[DD-r2SCANH] orthorhombic Mg2(BO3)F (space group Pnma): DD-r2SCANH minimum direct gap minus fundamental gap = 0.03 eV
[r²SCAN] monoclinic Sr2Ga2TaSbO10 (space group P2/c), (110) surface plane: ionisation energy = 5.0 eV
[Ziman's formula (on r2SCAN's electron-phonon coupling, with PBEsol's spin-orbit correction)] tetragonal W2AlSi3 (space group P4mm): phonon-limited TCR at 300 K (r2SCAN, including any SOC correction) = 0.404 % per K
[r2SCAN+rVV10] tetragonal Ba2Cu6P5 (space group I4/mmm): net magnetic moment μ = 0.0 μ_B/atom
[r²SCAN] Sr6Y2Al4O15 (space group C2): a-axis lattice thermal conductivity at 300 K (r2SCAN, phonon BTE) = 1.22 W/(m K), b-axis κl at T = 300 K obtained by solving the BTE with the r²SCAN functional = 1.07 W/(m K), c-axis lattice thermal conductivity at 300 K from the Boltzmann transport equation with r2SCAN = 1.14 W/(m K), r2SCAN BTE mean free path Λ50 at 50% thermal conductivity accumulation at 300 K = 4.1 nm, average LTC at 300 K excluding isotope scattering, from r2SCAN Boltzmann transport calculations = 1.15 W/(m K), 4ph scattering rate Γ_4ph normalised by the total rate for heat-carrying modes at 300 K (BTE with r2SCAN force constants) = 20.7 %
[r²SCAN] rhombohedral Pr4N3 (space group R-3m) (remark: 4f moments left out): maximum atomic magnetic moment μ_max = 0.03 μB, magnetic polarization J = 0.03 T, magnitude of the spin polarization at the Fermi level = 34 %
[r2SCAN+rVV10] triclinic Bi3TaO7 (space group P-1), (110) surface plane (remark: perhaps lowered by a distortion): E_surf = 0.7 J/m^2
[strained cells' stresses (r2SCAN)] monoclinic PbCu2O2 (space group C2/c): P-wave modulus M as provided to AMSET = 85 GPa
[HSE06] alpha-Cu3V2O8 (space group P-1) (remark: without scattering by spins): lattice thermal conductivity κa at 300 K (Boltzmann transport, HSE06 hybrid functional) = 8.17 W/(m K), lattice thermal conductivity along the b axis at 300 K from the Boltzmann transport equation with HSE06 = 3.59 W/(m K), component of the lattice thermal conductivity tensor along c at 300 K (DFT-HSE06, BTE) = 6.71 W/(m K), isotropic average of κl at 300 K in the absence of isotopic disorder (HSE06 Boltzmann transport calculation) = 6.60 W/(m K), HSE06 BTE lattice thermal conductivity κL in the best-conducting direction at 300 K = 11.06 W/(m K)
[r2SCAN+rVV10 with the gap of HSE06, with independent particles] Ag2HgGeTe3S (space group Cm): optical constant k of the film at 193 nm = 1.96, film RI at 193 nm = 1.85
[r²SCAN] tetragonal Y3Ru2Cu (space group P4/mmm): net magnetic moment μ = 0.0 μ_B/atom
[derived from displacements and Berry phases for the dielectric response (r2SCAN+U)] orthorhombic YMoO3 (space group Pnma): lowest polar phonon frequency = 106 cm-1
[perturbation theory (r2SCAN)] pyrite-type CdSe2, temperature: 600, bands: hse06, carriers: holes, doping: 19: electronic dielectric constant supplied to AMSET = 8.9
[r²SCAN] TlLuO3 (space group P63cm): r2SCAN Boltzmann-transport lattice thermal conductivity κl along the best-conducting direction at 300 K = 5.86 W/(m K)
[Boltzmann equation in r2SCAN+U] tetragonal CuCrSbO6 (space group P42nm): proportion of κ_lat due to intermode phonon tunnelling at 300 K (Boltzmann transport, r²SCAN+U) = 2.92 %, r2SCAN+U BTE mode-averaged phonon linewidth normalized by frequency at 300 K = 1.26 %
[r²SCAN] Y5AlS4 (space group I4/m): phonon-limited resistivity at 300 K along the most conductive direction (r2SCAN, with any spin-orbit correction) = 22.46 μΩ-cm
[r²SCAN] hexagonal UIrAl (space group P-62m): mean atomic volume = 19 Å³ per atom
[PBEsol] γ''-iron mononitride: B0 = 299 GPa; vs experiment: FeN (P63/mmc): bulk modulus 185 GPa (single crystal, single-crystal synchrotron XRD in a diamond anvil cell)
[r²SCAN] hexagonal Sc4InN3 (space group P63/mmc): mean atomic volume = 14 Å³ per atom
[r²SCAN] hexagonal Y6MnTe2 (space group P-62m): B0 = 55 GPa
[r²SCAN] rhombohedral Cs3Cu3P2 (space group R-3m): formation energy = -0.4 eV atom⁻¹
[r²SCAN] rhombohedral Y2SiTe (space group R-3m): r2SCAN BTE mean free path Λ50 at 50% thermal conductivity accumulation at 300 K = 42.5 nm, 4ph scattering rate Γ_4ph normalised by the total rate for heat-carrying modes at 300 K (BTE with r2SCAN force constants) = 13.6 %
[HSE06] tetragonal Al2TeSe4 (space group I4/m): HSE06 BTE lattice thermal conductivity κL in the best-conducting direction at 300 K = 5.14 W/(m K)
[HSE06] TlCuThSe3 (space group Cmcm): net magnetic moment μ = 0.0 μ_B/atom